Calculated properties

1. BaSrI2Br2 (Pmn21): r2SCANh (remark: doubtful: it includes the strain energy of another functional's geometry) energy of mixing from BaIBr and SrIBr in the Pnma structure 5.670 meV/atom
2. Cd3BiClI2 (Pm): LDA+SOC formation energy -0.52 eV per atom
3. LiCaCoH6 (F-43m), ε_biax = +2% in the (110) plane: HSE computed band gap 4.47 eV
4. CsK2BiF6 (R3), at 1.5 GPa: GGA-PBEsol static dielectric constant 6.3
5. LaGaSe2 (P21): PBE0 computed smallest direct gap 1.870 eV
6. MgPt2Ni (Cmmm): DFT-LDA net magnetic moment 0.00 μB per atom
7. AlRhF6 (R-3): DFT-LDA computed band gap 1.93 eV
8. TiPdGe (P-62m), +1% [11-20] uniaxial strain, lateral dimensions fixed: r²SCAN lowest optical phonon at the zone centre (negative if imaginary) 78.30 cm⁻¹
9. Y6C3Se2S (C2/m), +0.5% biaxial strain in the (001) plane: PET-MAD-S 1.6 (machine-learned potential) volume 20.0 Å³ per atom
10. ZrVGe (I4/mmm): r²SCAN volume 16.9 Å³ per atom
11. KNaCu2TeSe (C2/m): GGA-PBEsol bulk modulus 38 GPa
12. hexagonal ZrO (P-62m): DFT-LDA volume 12.4 Å³ per atom [lab value: ZrO (Fm-3m): volume = 12.33 Å³/atom (diffraction)]
13. Mg3Mn2HgS6 (P3m1): r2SCAN+rVV10 (remark: not the ground state) volume 22.8 Å³ per atom
14. full-Heusler Co2MnGa, +4.5% axial strain in the [111] direction: GGA-PBEsol lowest optical phonon at the zone centre (negative if imaginary) 201.8 cm⁻¹
15. Mn2Co3Al (Cmmm), ε_biax = +2.25% in the (100) plane: MACE-MPA-0 (machine-learned potential) energy relative to the unstrained cell 11.75 meV/atom, mean in-plane stress, positive in tension 6.776 GPa
16. CdZnSSe (P3m1): r2SCAN+D3(BJ) lowest optical phonon at the zone centre (negative if imaginary) 25.14 cm⁻¹, mean electronic relative permittivity 5.857, long-wavelength refractive index (mean over directions) 2.420